B1 YbAs | PBEsol | ΔE_f -1.18 eV atom⁻¹ [experiment: formation enthalpy -61.8 kcal/mol (NaCl structure)]
β-SrCN2 (R-3m) | r2SCAN+D4 | volume 17.1 Å^3/atom [experiment: volume 17.12 Å³/atom (293 K, diffraction)]
rocksalt TiN (No. 225) | vdW-DF2 (remark: the same as without the splitting, since it is a metal in vdW-DF2) | highest Γ phonon frequency (with NAC) 459 cm-1
La3CuO2S3 (Pnma), on the r2SCAN structure | HSE06 | calculated band gap E_g 1.83 eV
zinc-blende GaSb (F-43m) | SCAN | bulk modulus K 55 GPa [experiment: bulk modulus 56.4 GPa (single crystal, 298 K, from single-crystal elastic constants)]
alpha-Na3SbS4 | vdW-DF2 | calculated band gap E_g 1.58 eV
cubic HgF2 | B3LYP | calculated lowest direct bandgap 3.06 eV
Fe-Ga compound FeGa3 (No. 136) | r2SCAN+D3 | v_L 5.61 km s⁻¹ | transverse sound velocity v_t 3.29 km s⁻¹ | Debye temperature (Θ_D) 435 K [experiment: Debye temperature 382 K (single crystal, calorimetric, T^3 term of heat capacity below 3 K)]
corundum (Al2O3), on the r2SCAN structure | r2SCAN with independent particles and G0W0's gap, where absorption reaches 1 per μm | calculated optical (excitonic) gap 9.67 eV [experiment: band gap 8.8 eV]
Ba3P3O10Cl (No. 29) | revPBE+D3 | ΔE_f -2.69 eV atom⁻¹
huanzalaite (MgWO4) | PBE+U | static relative permittivity 14.7 [experiment: static permittivity 18 (298 K, eps11 component, 5-500 kHz)]
cubic BaTiO3 (No. 221) | RPBE | elastic tensor component C33 255 GPa | elastic tensor component C44 114 GPa | elastic tensor component C66 114 GPa [experiment: C44 108 GPa (cubic, single crystal, paraelectric phase)]
Ag4V2O7 (silver vanadium oxide) (No. 61), on the r2SCAN structure | G₀W₀@r2SCAN, plus r2SCAN's shift by spin-orbit coupling | calculated lowest direct bandgap 2.73 eV
spinel CdIn2O4 | vdW-DF-cx | ΔE_f -1.54 eV atom⁻¹
Fe-Co-Ga compound Fe2CoGa (No. 216) | BLYP | lattice constant a 5.821 Å
alpha-CsCl | BLYP | isotropic shear modulus 5.27 GPa | effective isotropic Young modulus Y 13.8 GPa | polycrystalline Poisson's ratio ν 0.311 | elastic tensor component C11 29.0 GPa | elastic tensor component C12 3.8 GPa | elastic tensor component C13 3.8 GPa [experiment: shear modulus 10 GPa (cubic, 293 K, polycrystal average from single-crystal data), Young's modulus 25 GPa (cubic, 293 K, polycrystal average from single-crystal data), Poisson's ratio 0.266 (298 K, adiabatic, Hill average of single-crystal elastic constants, ultrasonic), C11 36.44 GPa (single crystal, 298 K), C12 8.82 GPa (CsCl type, single crystal, 298 K)]
BaGa2Si2O8 (No. 15) | HSE06+D3 | lattice constant a 13.419 Å | lattice constant b 13.188 Å | unit-cell edge length c 8.669 Å | ∠(a, c) 100.74 deg
Eu3S4 (europium sulfide) (No. 220) | HSE06 | spin magnetic moment of Eu 6.38 μB
SrBi2O6 (P-31m) | HSE06+D3 | calculated band gap E_g 3.01 eV [experiment: band gap 1.93 eV (PbSb2O6 type)]
Bi3FeMo2O12 (C2/c) | PBE | lattice constant a 17.089 Å | lattice constant b 11.888 Å | unit-cell edge length c 5.341 Å | ∠(a, c) 107.65 deg
rocksalt TmTe, 4f electrons in the valence | LDA+U | isotropic shear modulus 31.6 GPa | effective isotropic Young modulus Y 77.1 GPa | polycrystalline Poisson's ratio ν 0.221 | elastic tensor component C11 121 GPa | elastic tensor component C12 8.4 GPa | elastic tensor component C13 8.4 GPa [experiment: C11 102 GPa, C12 6 GPa]
rutile FeF2 (No. 136) | r²SCAN | ΔE_f -2.37 eV atom⁻¹ [experiment: formation enthalpy -2.4284 eV/atom (298 K)]
CsCl-type LaAg (No. 221) | revTPSS | elastic tensor component C33 65.4 GPa | elastic tensor component C44 25.1 GPa | elastic tensor component C66 25.1 GPa [experiment: C44 20.9 GPa (270 K, elastic constant measurement)]
CdSb (cadmium antimonide) (No. 61), on the r2SCAN+rVV10 structure | r2SCANh | calculated band gap E_g 0.70 eV [experiment: band gap 0.45 eV (300 K, quoted from Ermanis and Miller)]